Calculated properties

Q: What does SevenNet-l3i5 (machine-learned potential) give for Li8Al [I4/mmm] (on the lattice of Ag8Al)?
A: The min. optical phonon freq. at Γ (imag. as negative) is 178.3 cm⁻¹.

Q: What does SevenNet-0 (machine-learned potential) give for SrIr2O6 [P-31m]?
A: The bulk modulus B0 is 83 GPa.

Q: What does r2SCAN give for Lu3GaN [Pm-3m]?
A: The dimensionless electron–phonon coupling λel-ph is 0.256 and the electronic mean free path ℓ at 300 K is 8.648 nm.

Task: estimate the r2SCAN result for Mg2SeTe [P3m1] (-1% isotropic strain within the (0001) plane).
Answer: E_strained − E_unstrained 1.426 meV per atom and direction-averaged in-plane stress σip (positive for tension) -0.766 GPa

When Y2O3 (Ia-3) is measured, the electronic permittivity is 3.72 (square of refractive index) and the refractive index is 1.92 (mean index).
Q: What does PBEsol give for hexagonal Y2O3 [P-3m1]?
A: The average ε∞ is 4.501, the zero-frequency electronic refractive index (directional average) is 2.122 and the birefringence (ne − no) is -0.043.

Task: estimate the PET-OMat-S (machine-learned potential) result for TiMo5 [Cmmm].
Answer: ΔEf -0.11 eV atom⁻¹

Task: estimate the PET-MAD-S 1.6 (machine-learned potential) result for AgBaIrH6 [F-43m] (remark: without LO-TO splitting).
Answer: highest-frequency Γ mode without LO–TO splitting 2009 cm⁻¹

When Sc3BSn (Pm-3m) is measured, the volume is 19.10 Å³/atom (diffraction).
Task: estimate the r2SCAN result for Sc3BSn [Pm-3m].
Answer: V/N 20.2 Å^3/atom

Q: What does r2SCAN+D3(BJ)-ATM give for Cs2YLuS4 [P-3m1] (remark: without LO-TO splitting)?
A: The highest-frequency Γ mode without LO–TO splitting is 308 cm⁻¹.

Task: estimate the PBEsol result for LiVS3 [Cm].
Answer: ΔEf -0.77 eV atom⁻¹

Q: What does PET-OMAD-S (machine-learned potential) give for Pb3Sn3S2Se4 [P-3m1] (+1.5% uniaxial strain along [1-100])?
A: The min. optical phonon freq. at Γ (imag. as negative) is 25.79 cm⁻¹.

Q: What does HSE06 give for Ge5SSe3Te [R3m] (at 1.5 GPa)?
A: The calculated minimum direct band gap is 0.698 eV.